monoclinic RbPBr6 [C2/m, no. 12], (001) in-plane biaxial strain of +3%
functional: HSE
cell volume per atom: 39.4 A^3/atom

triclinic Tl3RbSi2Se6 [P1, no. 1]
functional: GGA-PBEsol
formation energy per atom: -0.57 eV per atom

Hf2ZrCo3Zn3In3 [Imm2]
functional: HSE
mixing energy relative to ZrCoZnIn and HfCoZnIn in the F-43m structure: -0.303 meV atom⁻¹

trigonal Zn3Hg4CdS8 [P3m1, no. 156]
functional: PET-OMat-S (machine-learned potential)
formation energy per atom: -0.41 eV per atom

cubic RuScSr2O6 [Fm-3m, no. 225]
functional: HSE
remark: not the ground state; without LO-TO splitting
highest Γ-point phonon frequency: 849 1/cm

brookite (TiO2), -0.8% uniaxial deformation along [001]
functional: Buckingham (force field)
cell volume per atom: 10.5 A^3/atom
experiment: unstrained TiO2 (Pbca): volume = 10.72 Å³/atom (diffraction)

orthorhombic Al3P2As [Imm2, no. 44]
functional: GGA-PBEsol
unit cell dimension a: 3.918 Å
unit-cell parameter b: 11.74 Å
c-axis length: 5.533 Å
theoretical density: 2.842 g/cm³
average distance from each atom to its closest neighbor: 2.380 Å

triclinic BaB2ZrS3O3 [P1, no. 1]
functional: r²SCAN
cell volume per atom: 17.8 A^3/atom